| Formula | Space group | System | Functional | Remark | Result | expt. |
|---|---|---|---|---|---|---|
| ordered Cd0.25Zn0.75Te | #8 | -2.25% biaxial strain parallel to (001), zero out-of-plane strain | PBEsol | - | hole effective mass mh* harmonically averaged over directions 0.189 m_0; ΔE vs. the undeformed cell 11.33 meV per atom; average in-plane stress (tensile positive) -2.718 GPa | - |
| Mn2PtZn | P4mm | - | PBE | not the ground state | DOS near EF (about ±0.2 eV) 0.608 states/eV per atom; average band velocity magnitude at EF 3.144 10⁵ m/s; spin polarisation near the Fermi level 47.89 %; largest single-site spin moment (m_max) 3.174 μ_B | - |
| Cu4Ni4Nb5 | #87 | - | PBE | - | formation enthalpy 0.07 eV atom⁻¹ | - |
| VCl2 | #12 | - | PET-OMat-S+D3(BJ) (machine-learned potential) | doubtful: it relaxed to a cell whose proportions differ from the given one's by over 8% | cell volume per atom 20.8 Å³/atom | - |
| Ge2Si3C3Sn2 | #160 | - | rev-vdW-DF2 | - | formation enthalpy 0.40 eV atom⁻¹ | - |
| MoSnS4 | #187 | (0001) in-plane biaxial strain of +1% | PBE+D3(BJ) | - | out-of-plane strain normal to (0001) -0.327 % | - |
| TiSSe | - | two-dimensional (2D) nanosheet | WC | doubtful | work function 5.39 eV | - |
| cuprostibite (Cu2Sb) | - | -0.5% [110] uniaxial strain | vdW-DF2 | - | cell volume per atom 19.0 Å³/atom | unstrained Cu2Sb (P4/nmm): volume = 16.28 Å³/atom (diffraction) |
| SnTlIn2Ti12 | #187 | - | r2SCAN | - | formation enthalpy -0.19 eV atom⁻¹ | - |
| δ-WN | #187 | - | AM05 | - | C13 284.6 GPa; C33 768.3 GPa; C44 133.4 GPa | - |
| SnMn3N | #166 | (0001) in-plane biaxial strain of +1% | LAK | - | DOS near EF (about ±0.4 eV) 0.376 states/eV per atom; largest single-site spin moment (m_max) 3.464 μ_B | unstrained SnMn3N (T1 tetragonal (c/a > 1)): ordered moment = 3.5 μB (for Mn, Mn(III) site, approximate, preliminary data, neutron diffraction) |
| wurtzite SiGe | P63mc | +1% biaxial strain in the (0001) plane | LDA | - | cell volume per atom 21.4 Å³/atom | - |
| TiVO4 | I-4m2 | -2% biaxial strain in the (110) plane | PBEsol+U | - | total magnetic moment per atom 0.17 μB per atom | - |
| ZnSiO3 | #12 | +2% [010] uniaxial strain | rigid-ion Morse (force field) | doubtful: it relaxed to a cell whose proportions differ from the given one's by over 8%; without LO-TO splitting | highest Γ-point phonon frequency 953 cm-1 | - |
| ordered Zr1.5Ti0.5NbN3 | #6 | +3% [100] uniaxial strain | PBE | - | length of lattice vector a 5.662 Å; b-axis length 3.146 Å; lattice constant c 7.715 Å; theoretical density 7.145 g cm⁻³; mean nearest-neighbour (NN) spacing 2.210 Å; shortest N–neighbor distance in the first coordination shell 2.156 Å | - |
| Pt4GeSi3 | Pm | -0.5% uniaxial strain along [010] | WC | - | DOS near EF (about ±0.2 eV) 0.231 states/eV per atom | - |
| Al2Ga4P5As | #25 | - | GFN1-xTB (tight binding) | - | elastic-constant Debye temperature TD 373.4 K | - |
| ordered Sn0.5Ge0.5 | #186 | +2.4% axial strain along [0001] at fixed cross-section | PBEsol | - | min. optical phonon freq. at Γ (imag. as negative) 39.71 cm-1 | - |
| Al3NiAg | #160 | - | PBE | - | ρ × λ parallel to the c axis 9.040 10⁻¹⁶ Ω m² | - |
| Zn4Mg3S3Se4 | #44 | - | PBEsol | - | cell volume per atom 22.5 Å³/atom | - |
| Ga2S2Te | I41md | - | TPSS | - | cell volume per atom 26.5 Å³/atom | - |
| LiSrP | P-62m | on the lattice of LiBaP | PBEsol | - | mean nearest-neighbour (NN) spacing 2.985 Å; average Sr-site bond length (15 nearest neighbors) 3.519 Å | - |
| In3ScO6 | R3 | - | HSE06 | - | calculated bandgap 3.71 eV | - |
| ordered Ga0.5Al0.5P0.25As0.75 | #115 | (001) in-plane biaxial strain of +1% | GFN1-xTB (tight binding) | - | cell volume per atom 22.8 Å³/atom | - |
| AgNb | #67 | - | PBEsol | - | formation enthalpy 0.06 eV atom⁻¹ | - |
| PbSb2O6 | P-31m | - | PBE | - | length of lattice vector a 5.382 Å; lattice constant c 5.471 Å; theoretical density 6.614 g cm⁻³; mean nearest-neighbour (NN) spacing 2.089 Å | a = 5.3, c = 5.37 Å (PbSb2O6 type) |
| inverse perovskite InSc3C | - | - | PBEsol | - | bulk modulus B 106 GPa | - |
| BiLaBaI8 | #5 | - | PBEsol0 | - | calculated minimum direct band gap 2.659 eV | - |
| AlB5P6 | #38 | pressure: 0.5 GPa | vdW-DF-C09 | - | calculated bandgap 0.00 eV | - |
| ordered MgSe0.25Te0.75 | #156 | - | PBE | without LO-TO splitting | highest Γ-point phonon frequency 293 cm-1 | - |
| BiTe3 | #160 | - | PBEsol | - | length of lattice vector a 4.182 Å; lattice constant c 24.94 Å; theoretical density 7.806 g cm⁻³; mean nearest-neighbour (NN) spacing 3.157 Å | - |
| Pb2FeTaO6 | Fm-3m | +3% uniaxial strain along [111], other dimensions held | vdW-DF-C09 | not the ground state | total magnetic moment per atom 0.50 μB per atom | - |